Computed values

Task: estimate the DFT (r2SCAN) result for MnHf in Fd-3m.
Answer: shear modulus of elasticity 75 GPa and elastic modulus 180 GPa

Task: estimate the hybrid DFT (HSE06) result for cubic scandium oxide in Ia-3 (non-spin-polarized).
Answer: calculated minimum vertical gap between the valence and conduction bands 5.72 eV and mass density 3.86 g/cm3
In the lab, Sc2O3 (Ia-3) shows a band gap of 5.7 eV and a density of 3.8 g/cm³.

Task: estimate the r2SCAN+U result for the (010) surface of CuB4O7 in Cmcm.
Answer: γ_surf 0.67 J m⁻²

Q: What does DFT (r2SCAN) give for Nb8In7CuF48 in R-3?
A: The E_form is -2.99 eV per atom.

Q: What does DFT (PBEsol) give for Hf15Ge16Sb in Cm?
A: The mass density is 11.33 g/cm3, the energy relative to the most stable decomposition products is 90 meV per atom and the total DOS at the Fermi energy is 0.24 per eV per atom.

Task: estimate the r2SCANh result for neodymium orthoferrite perovskite.
Answer: mass density 6.97 g/cm3 and energy relative to the most stable decomposition products -31 meV per atom
Experimentally, it has a density of 6.96 g/cm³ (single crystal, X-ray density, X-ray diffraction).

Q: What does r2SCAN+rVV10 give for the (0001) surface of WY6O12 in R-3?
A: The E_vac − E_VBM is 6.18 eV.

Q: What does hybrid DFT (HSE06) give for IrIn24Si23O72 in C2?
A: The calculated electronic band gap is 1.96 eV.

Task: estimate the r2SCAN+rVV10 result for 2H-niobium disulfide.
Answer: E_form -1.23 eV per atom
In the lab, NbS2 (phase not stated) shows a formation enthalpy of -356 kJ/mol, or -1.23 eV/atom (298.15 K).

Task: estimate the DFT (r2SCAN) result for RhNiAs in P4/nmm.
Answer: average volume per atom 13.1 Å³/atom
In experiments on it, the volume is 13.05 Å³/atom (diffraction).

Task: estimate the DFT (r2SCAN) result for KC3O4N3 in P21/m.
Answer: net spin moment 0.00 μB per atom

Q: What does DFT (r2SCAN) give for the (100) surface of Sc2O5Se in P21/c?
A: The E_vac − E_VBM is 6.79 eV.

Q: What does DFT (r2SCAN) give for HfAu3Te4 in P-43m?
A: The bulk elastic modulus is 27 GPa.

Task: estimate the the study of adsorption in BEEF-vdW (on RPBE's structures) result for the (11-21) surface of Ti2Ge in P-62m.
Answer: standard deviation of the oxygen adsorption energy over the BEEF-vdW ensemble 0.33 eV

Q: What does DFT (r2SCAN) give for HfYF7 in P21?
A: The separation between the STH level and the top of the valence band is 4.39 eV and the hole self-trapping energy is 2.077 eV.

Q: What does DFT (r2SCAN) give for Sr2Rh3Ge in R-3m?
A: The E_form is -0.53 eV per atom.

Q: What does r2SCAN+U give for the (001) surface of Mn9Zn3O16 in P-4m2?
A: The energy of adsorption of H2O at a metal or metalloid ion site is -0.86 eV and the energy of adsorption of NH3 at a metal or metalloid ion site is -0.98 eV.

Q: What does r2SCAN+rVV10 give for PdCd8In15Ge8As32 in I-4?
A: The mass density is 5.62 g/cm3, the energy relative to the most stable decomposition products is 37 meV per atom, the atomization energy per atom is 3.11 eV per atom and the total DOS at the Fermi energy is 0.06 per eV per atom.

Task: estimate the G0W0 from r2SCAN result for CrVO4-type indium vanadate.
Answer: calculated smallest vertical QP gap minus fundamental QP gap (G₀W₀ without e–h interaction) 0.00 eV

Q: What does r2SCAN+rVV10 give for SnZnBaS4 in Fdd2?
A: The net spin moment is 0.00 μB per atom.

Task: estimate the DFT (r2SCAN) result for CuLa2Si2 in C2/m.
Answer: bulk elastic modulus 58 GPa

Q: What does r2SCAN+rVV10 give for Th3Sb4 in I-43d?
A: The average volume per atom is 29.9 Å³/atom.
Measurements on it find a volume of 29.51 Å³/atom (diffraction).

Task: estimate the hybrid DFT (HSE06) result for KLiMgSe2 in I-4m2.
Answer: net spin moment 0.00 μB per atom

Task: estimate the DFT (r2SCAN) result for a neutral N vacancy (V(N)) in SnGaCa2N in P21/m (N-rich limit).
Answer: defect formation energy 1.62 eV